Computed values

Pd-Pt-Sn compound PdPtSn<sub>8</sub> (C222, no. 21), under uniaxial strain of +3% in the [100] direction, other dimensions fixed by DFT-r2SCAN (remark: doubtful) => density of electronic states g(E) within roughly 0.2 eV on either side of the Fermi level 0.362 states/eV per atom
BaPbSn2Se6 (P4/mmm) by LAK (remark: doubtful) => density of electronic states g(E) within roughly 0.2 eV on either side of the Fermi level 0.345 states/eV per atom
NiAs-type chromium arsenide (P6<sub>3</sub>/mmc, no. 194) by DFT-PBEsol => volume per atom 15.3 A^3/atom; vs measured: CrAs (Pnma): volume 15.57 Å³/atom (diffraction)
tantalum niobium nitride (TaNb<sub>5</sub>N<sub>6</sub>) (Cm, no. 8), +3% (001) biaxial strain by SCAN => theoretical bandgap 0.00 eV
PtPdTe<sub>2</sub>Se<sub>2</sub> (Pm, no. 6), ε_[010] = +2.4%, uniaxial by DFT-PBE => density of electronic states g(E) within roughly 0.2 eV on either side of the Fermi level 0.413 states/eV per atom
lanthanum titanium bismuth oxide (La<sub>2</sub>TiBiO<sub>6</sub>) (P4/mmm, no. 123), at 5 gigapascals by r2SCAN+rVV10 => volume per atom 14.2 A^3/atom
Ta-W compound Ta<sub>2</sub>W<sub>3</sub> (Fmmm, no. 69), +1.2% (010) biaxial strain by EAM (force field) => strain energy per atom 6.294 meV per atom, avg. in-plane stress (+ = tension) 4.950 GPa
orthorhombic silicon diselenide, +3% biaxial strain parallel to (100), zero out-of-plane strain by rev-vdW-DF2 => minimum optical phonon frequency ω<sub>min</sub> at the Γ point (imaginary modes negative) 48.69 cm^-1
zirconium diselenide, 2D slab, uniaxial strain of +2.4% parallel to the shortest primitive vector by DFT-PBE => minimum optical phonon frequency ω<sub>min</sub> at the Γ point (imaginary modes negative) 91.03 cm^-1
Nb-Mn-Fe compound Nb<sub>4</sub>Mn<sub>5</sub>Fe<sub>3</sub> (Amm2, no. 38) by DFT-PBE => lattice parameter along the a axis 7.863 Å, lattice parameter b 4.807 Å, c 8.378 Å
cesium potassium iodide (CsKI<sub>2</sub>) (R-3m, no. 166), at 2 gigapascals by DFT-PBEsol => volume per atom 43.1 A^3/atom
lead platinum sulfide (Pb<sub>3</sub>PtS<sub>8</sub>) (R-3m, no. 166) by GLLB-SC => hole conductivity effective mass (directional harmonic mean) 1.652 m₀